DFT results

1. Hf4PdCu (space group P4/mmm), neutral Pd vacancy, 54-atom cell: r2SCAN+SOC density of states N(E) averaged over approximately E_F ± 0.4 eV 0.640 states/eV per atom
2. YSeF(11-20) (space group P63/mmc, No. 194), 3.9 Å thin film: DFT-r2SCAN surface energy γ 0.38 J/m²
3. CuCdGaS3(010) (space group Cm, No. 8), 5.7 Å thin film: PET-OMat-S (machine-learned potential) surface energy γ 0.39 J/m²
4. inverse Heusler Mn2FeAl(110) (space group F-43m, No. 216), 6.0 Å thin film: MACE-MPA-0 (machine-learned potential) surface energy γ 2.06 J/m²
5. NaLiZnO2(100) (space group C2/m, No. 12), 15.8 Å thin film: DFT-PBEsol ionisation energy 4.10 eV
6. GeBiTe3 (space group P-31m), P substituting for Te, 1 in 18: r2SCAN+D3(BJ) substitutional energy 1.19 eV
7. Cr3Ta2NbC6 (space group P3m1, No. 156), chlorine replacing carbon (ClC) (site 5 of 6), 1 out of 24: DFT-r2SCAN density of states N(E) averaged over approximately E_F ± 0.4 eV 0.352 states/eV per atom, spin polarization near the Fermi level 27.07 %, total spin magnetic moment of the cell 25.38 μ_B, maximum local spin moment 2.377 μ_B
8. Fe4Pt5(110) (space group I4/mmm, No. 139), 11.4 Å thin film: PET-OMat-S (machine-learned potential) surface energy γ 2.27 J/m²
9. PdF4(100) (space group Fdd2, No. 43), 6.9 Å thin film: DFT-HSE06 calculated direct gap E_g,dir 1.537 eV
10. PdAuAg6 (space group P-6m2, No. 187), neutral silver vacancy (VAg) (site 2 of 2), 24-atom supercell: DFT-r2SCAN density of states N(E) averaged over approximately E_F ± 0.4 eV 0.278 states/eV per atom
11. ilmenite-type NiTiO3: DFT (LDA) (remark: not the ground state) maximum local spin moment 1.461 μ_B [observed: ordered moment 2.25 μB (for Ni)]
12. CuZrF6(100) (space group C2/m, No. 12), 8.6 Å thin film: DFT-PBEsol net magnetic moment μ 0.12 μ_B/atom
13. CaZn2Sb2(10-11) (space group P-3m1, No. 164), 10.2 Å thin film: DFT-PBEsol surface energy γ 0.37 J/m²
14. YTaCo4B4 (space group P4/mmm), neutral B vacancy (4-fold site), 40-atom cell, from the pure elements: DFT-HSE06 (remark: doubtful: it includes the strain energy of another functional's geometry) formation enthalpy 2.74 eV
15. Ba4PtP (space group C2/c, No. 15): DFT-HSE06 calculated band gap E_g 0.00 eV
16. ordered Ge0.3125Si0.6875 (space group Cm, No. 8), phosphorus replacing silicon (PSi) (site 11 of 11), 1 out of 22: DFT-PBEsol substitutional energy 0.23 eV